Calculated properties

Q: What does GW (G0W0@r2SCAN) give for Si2BP (I-42d) (start: r²SCAN)?
A: The calculated band gap is 1.07 eV.

Q: What does the study of doping limits (r2SCAN, against HSE06's band edges) give for Cs3BS3 (P2_1/c)?
A: The n-type doping limit below the conduction-band bottom is 0.639 eV and the p-type doping limit above the valence-band top is -0.03 eV.

Task: estimate the r2SCAN result for TiMo2Si6 (C222).
Answer: formation energy -0.47 eV/atom

Task: estimate the r2SCAN result for lithium niobate-type ZnGeO3.
Answer: depth of the self-trapped hole's level 1.07 eV and hole self-trapping energy 0.288 eV

Task: estimate the r2SCANh result for Mg16W7TeO40 (Fmm2).
Answer: calculated band gap with spin-orbit coupling 3.79 eV, density 5.33 g/cm³ and energy above competing phases 78 meV/atom

Task: estimate the r2SCAN result for CuAsO4 (C2/c).
Answer: shear modulus 23 GPa and Young's modulus 56 GPa

Q: What does r2SCAN give for the (001) surface plane of CrPd5PtTe2 (I4mm) (remark: on the PtTe side of (001), next to Pt)?
A: The barrier to splitting adsorbed H2S in r2SCAN is 0.27 eV, the transition-state energy for splitting H2S in r2SCAN is -0.17 eV and the energy of H2S's fragments side by side in r2SCAN is -0.67 eV.

Task: estimate the r2SCAN result for the (11-21) surface plane of V5Si3N (P6_3/mcm).
Answer: surface energy 2.46 J/m2

Q: What does r2SCAN give for the (107) surface plane of PdCuZn3 (I4mm)?
A: The surface energy is 1.31 J/m2.

Q: What does r2SCAN give for the (107) surface plane of Zr4Cu3 (I4/mmm)?
A: The surface energy is 1.74 J/m2.

Task: estimate the r2SCAN result for Ni2Mo3Se4 (P-1).
Answer: volume 19.4 Å³/atom

Q: What does r2SCAN give for Hf5NiAs3 (P63/mcm)?
A: The net magnetic moment is 0.00 μB/atom.

Task: estimate the r2SCAN+U result for Li3Ni5O10 (P1).
Answer: largest atomic moment 1.65 μB, magnetisation 0.00 T and lead of parallel spins over the best other order -2 meV per magnetic atom

Task: estimate the a search for hops corrected in HSE06 (with a learned potential, which alone relaxed some or all structures) result for wolframite-type ScTaO4 (ion: H, by: interstitial, directions: 1).
Answer: migration barrier for interstitial H along the easiest path, by HSE06 0.85 eV

Q: What does r2SCAN+rVV10 give for RbUI6 (R-3)?
A: The formation energy is -1.14 eV/atom.

Q: What does r2SCAN give for the (111) surface plane of TiWB2 (Amm2)?
A: The surface energy is 3.29 J/m2.

Q: What does r2SCAN give for La2Co3 (Cmce)?
A: The volume is 20.0 Å³/atom.
Experiment gives it a volume of 19.59 Å³/atom (diffraction).

Task: estimate the the study of a defect (r2SCAN, against HSE06's band edges, with one trapped carrier's self-interaction removed) result for the O_S defect in Li3PaS4 (P2/c).
Answer: defect's formation energy in mid-gap, under the growth that favours it 0.20 eV

Q: What does r2SCAN give for Cu2SiSe2S (Cmc21)?
A: The net magnetic moment is 0.00 μB/atom.

Task: estimate the r2SCAN+rVV10 result for the (100) surface plane of PtIn32As7P24 (Cmm2).
Answer: surface energy 0.79 J/m2

Task: estimate the r2SCAN result for La2AgIn3 (P3m1).
Answer: adsorption energy of H by r2SCAN -0.729 eV, adsorption energy of CO by r2SCAN -1.71 eV and adsorption energy of H less that of CO by r2SCAN 0.98 eV

Task: estimate the r2SCAN+rVV10 result for CoSc7Cl12 (R-3).
Answer: calculated band gap 0.17 eV

Task: estimate the HSE06 result for ScAs5 (P2_1/m).
Answer: calculated least direct gap 0.70 eV and calculated band gap with spin-orbit coupling 0.34 eV

Q: What does r2SCAN give for La7Ge3 (P63mc)?
A: The shear modulus is 23 GPa and the Young's modulus is 59 GPa.